AgCu₂Sn (Amm2, No. 38), As_{Sn} defect (site 2 of 2), doped with 12.5% arsenic by DFT (PBEsol) → density of states N(E) averaged over approximately E_F ± 0.4 eV 0.276 states/eV per atom
GaAlS3 (C2/m), (100) surface, 7.6 Å film by revPBE (remark: doubtful: it includes the strain energy of another functional's geometry) → E_surf -0.13 J m-2
CuAlCr₄S₈ (I4̄m2, No. 119), Cd_{Cr} defect, site fraction 1/8 by r2SCAN meta-GGA → total spin magnetic moment of the cell 20 μB, max. atomic spin moment m_s 2.769 μB
gamma-GaSe by PBE+D3(BJ) → cell volume per atom 24.4 Å³/atom; vs measured: GaSe (P63/mmc): volume = 24.24 Å³/atom (diffraction)
MgCdCr₄Se₈ (F4̄3m, No. 216) by DFT (PBE) → m_h* (harmonic average over directions) 1.623 m_0, max. atomic spin moment m_s 3.175 μB
Zr₂CN (Pmmm, No. 47), +3% in-plane biaxial strain, (100)-oriented (pseudocubic {110}) by RPBE → density of states N(E) averaged over approximately E_F ± 0.4 eV 0.259 states/eV per atom
BaScGeSi, thin film exposing the (010) face, ca. 8 Å thick, in the ordered crystal's own setting, outermost Ge sites occupied by Pb by revPBE → WF 2.13 eV
TiSn₂GeO₈ (P1̄, No. 2) by LDA (VWN) → computed band gap 1.72 eV
Sn₆Ge₅Si (P1, No. 1), neutral Hᵢ defect, 24 atoms per supercell by r2SCAN+rVV10 (remark: doubtful) → density of states N(E) averaged over approximately E_F ± 0.4 eV 0.141 states/eV per atom
ordered GaP₀.₅As₀.₅ (Pmn2₁, No. 31), (100) surface, 7.9 Å thick by HSE06@PBE → computed band gap 2.21 eV; vs measured: bulk GaP0.5As0.5 (alloy, F-43m): band gap = 2.0 eV (300 K)
alpha-quartz GeO₂ (P3₂21, No. 154), (0001) surface, 5.7 Å thick by DFT-LDA → computed band gap 2.00 eV; vs measured: bulk GeO2 (hexagonal, quartz type, P3121): band gap = 6.6 eV
2H-AgInO₂, Pb_{In} defect, site fraction 1/8 by PET-MAD-S 1.6 (machine-learned potential) → substitutional energy 2.40 eV
ordered Zn₀.₈Cd₀.₂S (I4̄m2, No. 119) by r2SCAN meta-GGA → computed largest E_g near the Fermi energy 2.310 eV, computed electronic gap between occupied and empty levels 2.310 eV; vs measured: Zn0.8Cd0.2S (alloy, F-43m): band gap = 3.25 eV (film, 190 nm, optical absorption)
Pr2Co2I (P63/mmc) by DFT (PBE) → computed band gap 0.00 eV
Pb₃SnSeTe₃ (P4/mmm, No. 123), (110) surface, 9.7 Å thick by DFT (PBE) → E_surf 0.15 J m-2
SnSi₂N₄ (P2₁/m, No. 11) by PBEsol+D3(BJ) (remark: doubtful: it includes the strain energy of another functional's geometry) → heat of formation -0.85 eV/atom